Computed values

C28H20F4N6 (P21/m), at 3 GPa | HSE06+D3(BJ) | calculated minimum direct band gap 0.247 eV; vs observed: C28H20F4N6 (P21/m) at ambient pressure: optical gap 0.81 eV (optical charge-transfer band)
Y2ZnSnO6 (C2/m) | PBEsol | calculated minimum direct band gap 2.601 eV
C4H6N4O3S2 (P-1) | HSEsol | calculated minimum direct band gap 4.465 eV
In5Br4I (C2/m) | OFR2 | calculated minimum direct band gap 1.347 eV
MgCdBe2S4 (P3m1) | WC | calculated minimum direct band gap 2.061 eV
C16H48Ge4Al2P2 (P-1) | HSE06+D3 | calculated minimum direct band gap 5.096 eV
Ca3LuNP2 (Immm) | HSEsol | calculated minimum direct band gap 1.401 eV
NiAs-type BaO | WC | calculated minimum direct band gap 2.389 eV; vs observed: BaO (NaCl type, Fm-3m): smallest direct gap 3.98 eV (single crystal, 2 K, direct gap at X point)
C14H4S12 (P-1), at 4 GPa | DD-r2SCANH | calculated minimum direct band gap 2.004 eV
Na3AuTe2 (I4132) | HSE06 | calculated minimum direct band gap 2.959 eV
C7H5NTe5 (P-1) | M06-SX (remark: doubtful: the cells may differ in a second way, such as a distortion that only some of them made, so their differences needn't come from the stated change) | calculated minimum direct band gap 0.747 eV
In2O3 (Cmc21), -3% biaxial strain in the (001) plane | vdW-DF-cx | calculated minimum direct band gap 1.323 eV; vs observed: unstrained In2O3 (cubic, Ia-3): band gap 2.8 eV